SnSi3C2Ge2 in Pmm2, +1.2% biaxial strain in the (100) plane by DFT (PBEsol) => volume 17 Å³/atom
ordered Sn₀.₂₅Si₀.₇₅ in P3m1, #156 by GFN1-xTB (tight binding) => volume 24 Å³/atom
OsCaBa₂O₆ in Fm-3m, #225 by DFT (PBE) => volume 15 Å³/atom; vs expt.: volume = 14.60 Å³/atom (diffraction)
Cd₃CS in Pmmm, #47 by RPBE => volume 22 Å³/atom
Ni₂Pt₅CoFe₂ in P4mm, #99, (100) in-plane biaxial strain of +0.5% by DFT (PBE) => volume 14 Å³/atom
Pb3Si3N8 in P-6 by MACE-MPA-0+D3(BJ) (machine-learned potential) => volume 14 Å³/atom
B2 MnNi in Pm-3m by AM05 => volume 12 Å³/atom; vs expt.: volume = 13.23 Å³/atom (diffraction)
In in P6₃/mmc, #194, initialized in the P63/mmc phase by DFT (PBEsol) => volume 26 Å³/atom; vs expt.: In (I4/mmm): volume = 26.14 Å³/atom (diffraction)